[GGA-PBE] wurtzite lithium bromide (space group #186): mean atomic volume = 26 A^3/atom [experiment: LiBr (Fm-3m): volume = 20.81 Å³/atom (diffraction)]
[GGA-PBE] ZnLi6O4 (space group #137): mean atomic volume = 9 A^3/atom
[LAK] MgSnO3 (space group Pm-3m): mean atomic volume = 13 A^3/atom
[GGA-PBE] WVS4 (space group #14), pressure: 5 GPa: mean atomic volume = 17 A^3/atom